| compound | symmetry | case | method | result | lab value |
|---|---|---|---|---|---|
| Cd3Y2In3 | P-6m2 | - | GGA-PBEsol | lattice constant a 5.119 Å; lattice constant c 9.075 Å; density 6.929 g/cm³; mean distance to the nearest neighbour 2.981 Å | - |
| MnCoNi | P3m1 | - | GGA-PBE | lattice constant a 3.994 Å; lattice constant c 2.447 Å; density 8.478 g/cm³; mean distance to the nearest neighbour 2.410 Å | - |
| TiTaTe4 | P-3m1, No. 164 | - | rev-vdW-DF2 | lattice constant a 3.714 Å; lattice constant c 13.36 Å; density 7.691 g/cm³; mean distance to the nearest neighbour 2.784 Å | - |
| TaPtS2Se2 | P-3m1, No. 164 | - | PBE+D3(BJ) | lattice constant a 3.511 Å; lattice constant c 11.05 Å; density 8.421 g/cm³; mean distance to the nearest neighbour 2.493 Å; shortest distance from Pt to its first shell of neighbours 2.380 Å; longest distance from Pt to its first shell of neighbours 2.380 Å | - |
| CuAlCl4 | P2/m, No. 10 | -2.4% uniaxial strain along [100] | PBE+D3(BJ) | lattice constant a 5.613 Å; lattice constant b 3.467 Å; lattice constant c 6.241 Å; density 3.178 g/cm³; mean distance to the nearest neighbour 2.347 Å; shortest distance from Cu to its first shell of neighbours 2.462 Å | - |
| Sn3Ge2SiN8 | Pm, No. 6 | - | r²SCAN | lattice constant a 8.367 Å; lattice constant b 3.216 Å; lattice constant c 8.436 Å; density 5.397 g/cm³; mean distance to the nearest neighbour 1.861 Å; β of the conventional cell 119.6 ° | - |
| GaAlB2N4 | P-6m2, No. 187 | - | PBE+D3(BJ) | lattice constant a 2.908 Å; lattice constant c 12.42 Å; density 3.184 g/cm³; mean distance to the nearest neighbour 1.679 Å; shortest distance from Al to its first shell of neighbours 1.679 Å; longest distance from Al to its first shell of neighbours 1.679 Å | - |
| B1 PbTe | - | at 1 GPa | GGA-PBEsol | lattice constant a 6.397 Å; density 8.495 g/cm³; mean distance to the nearest neighbour 3.198 Å; shortest distance from Pb to its first shell of neighbours 3.198 Å; longest distance from Pb to its first shell of neighbours 3.198 Å; change in volume -2.121 % | PbTe (Fm-3m) at ambient pressure: a = 6.452 Å (300 K); PbTe (altaite, Fm-3m) at ambient pressure: density 8.2 g/cm³ |
| MoReS2Se2 | Cm, No. 8 | -0.8% biaxial strain in the (100) plane | PBE+D3(BJ) | lattice constant a 12.57 Å; lattice constant b 3.146 Å; lattice constant c 5.510 Å; density 7.772 g/cm³; mean distance to the nearest neighbour 2.426 Å; shortest distance from Mo to its first shell of neighbours 2.392 Å | - |
| PbSrHfSnO6 | Pmmm, No. 47 | at 3 GPa | GGA-PBE | lattice constant a 4.130 Å; lattice constant b 5.793 Å; lattice constant c 5.802 Å; density 8.230 g/cm³; mean distance to the nearest neighbour 2.218 Å; shortest distance from O to its first shell of neighbours 2.042 Å | - |
| Sb2Te3 | R-3m | at 4 GPa | PBE+D3(BJ) | lattice constant a 4.171 Å; lattice constant c 29.03 Å; density 7.132 g/cm³; mean distance to the nearest neighbour 2.989 Å; shortest distance from Sb to its first shell of neighbours 2.964 Å; longest distance from Sb to its first shell of neighbours 3.087 Å | Sb2Te3 (R-3m) at ambient pressure: a = 4.269, c = 30.465 Å (295 K, synchrotron powder diffraction); Sb2Te3 (rhombohedral, R-3m) at ambient pressure: density 6.5 g/cm³ |
| Sr2ZrTiO6 | Fm-3m, No. 225 | +2% uniaxial strain along [111] | GGA-PBEsol | lattice constant a 8.041 Å; density 5.245 g/cm³; mean distance to the nearest neighbour 2.137 Å; shortest distance from Zr to its first shell of neighbours 2.069 Å; longest distance from Zr to its first shell of neighbours 2.069 Å; mean transverse strain -0.575 % | - |